We ran GGA-PBEsol on Fe substituting for Ga in GaAs (I-4m2) (under +3% of biaxial strain in the (001) plane, 1 in 16) (remark: doubtful) and found that its c-axis length is 5.458 Å.

When orthorhombic CuGaS2 (copper thiogallate) (Pmn2_1) is calculated with PBE+D3(BJ), the D(E) averaged from about 0.4 eV below to about 0.4 eV above E_F is 0.051 states/eV per atom.

We ran r2SCAN meta-GGA on a (100)-oriented orthorhombic Cs2FN surface (Imm2) (film thickness 3.7 Å) (remark: doubtful) and found that its D(E) averaged from about 0.2 eV below to about 0.2 eV above E_F is 0.102 states/eV per atom.

We ran GGA-PBEsol on a (10-10)-oriented trigonal Bi2Se surface (P-3m1) (film thickness 3.6 Å) (remark: doubtful) and found that its electron work function is 4.25 eV.

When rhombohedral ordered Al0.5Ga1.5O3 (R3) is calculated with GGA-PBEsol, the a-axis lattice constant is 4.948 Å and the c-axis length is 13.34 Å.

Measurements on TiO2 (anatase, I41/amd) find an ionisation energy of 7.3 eV (valence band maximum relative to vacuum). We ran r2SCAN+rVV10 on a (110)-oriented anatase titanium(IV) oxide surface (I4_1/amd) (film thickness 9.3 Å) and found that its valence band maximum below the vacuum level is 6.99 eV.

We ran GGA-PBEsol on a (11-20)-oriented rhombohedral CdPbSSe surface (R3m) (film thickness 8.1 Å) and found that its CBM depth below vacuum is 3.33 eV.

When a (11-20)-oriented trigonal ordered Cd0.5Zn0.5Se surface (P3m1) (film thickness 6.2 Å) is calculated with HSE06@PBE, the valence band maximum below the vacuum level is 6.46 eV.

We ran HSE06 hybrid DFT on the neutral Li(i) defect in monoclinic O8ScTa2Y (P2) (periodic cell with 24 atoms) and found that its computed largest energy gap near the Fermi level is 5.333 eV, its computed gap between the highest occupied and lowest unoccupied levels is 0.000 eV, its M_tot per cell is 0.995 μB and its highest spin moment of any atom is 0.202 μB.

We ran GGA-PBEsol on a (010)-oriented orthorhombic NiPdSi2 surface (Pmmn) (film thickness 4.9 Å) and found that its E_surf is 1.58 J/m2.

We ran GGA-PBEsol on the (100) surface of Zr2SiGe (Pmn21) (3.8 Å film) and found that its average nearest-neighbor distance ⟨d_NN⟩ is 2.603 Å, its film thickness (nucleus to nucleus) is 2.318 Å and its shortest interatomic distance is 2.479 Å.

Measurements on undoped MoWS4 (alloy, P63/mmc) find a band gap of 1.4 eV (photoluminescence at ambient conditions). We ran HSE06 hybrid DFT on Re substituting for Mo in MoWS4 (P-6m2) (under -1% of biaxial strain in the (0001) plane, 1 in 4) and found that its computed largest energy gap near the Fermi level is 0.667 eV, its computed gap between the highest occupied and lowest unoccupied levels is 0.000 eV, its M_tot per cell is 1 μB and its highest spin moment of any atom is 0.361 μB.